* tetragonal RbO8 (rubidium oxide) (P4/mmm), neutral H_i defect, supercell size: 36 atoms: r²SCAN+D3(BJ) (remark: doubtful: the cell, or its vacuum, may be too small for this result) greatest distance moved by any host atom 0.560 Å
* trigonal Ga3Al3P4As2 (P3m1), neutral V_Ga defect (site 1 of 3), 48-atom supercell, referenced to the pure elements: PBEsol energy of formation 4.23 eV
* orthorhombic red lead (Pb3O4) (Pbam): mTASK orientationally averaged effective hole mass (harmonic average) 0.555 m₀
* orthorhombic copper cadmium germanium selenide: r²SCAN a-axis lattice constant 8.103 Å, b-axis lattice constant 6.891 Å, c-axis length 6.620 Å; vs lab value: a = 8.097, b = 6.893, c = 6.626 Å (diffraction, on the paper's own axes)
* orthorhombic intermetallic Ta5NbMo6 (Immm), (001) slab, d_slab = 20.3 Å: r²SCAN ⟨dNN⟩ 2.757 Å, slab thickness between the outermost nuclei 18.13 Å, minimum interatomic distance 2.702 Å
* Sb2Se3 (P21/m), As substituting for Se (site 3 of 3), 1 in 24: rev-vdW-DF2 theoretical HOMO-LUMO gap 0.000 eV
* perovskite YRuO3: HSEsol largest on-site spin moment 0.695 Bohr magnetons; vs lab value: ordered moment = 0.33 μB (for Ru, 1.7 K, neutron powder diffraction)
* orthorhombic Zr4InN2 (zirconium indium nitride) (Cmcm), neutral V_Zr defect (3-fold site), supercell size: 28 atoms: r²SCAN+SOC density of electronic states g(E) within roughly 0.4 eV on either side of the Fermi level 0.384 states/eV per atom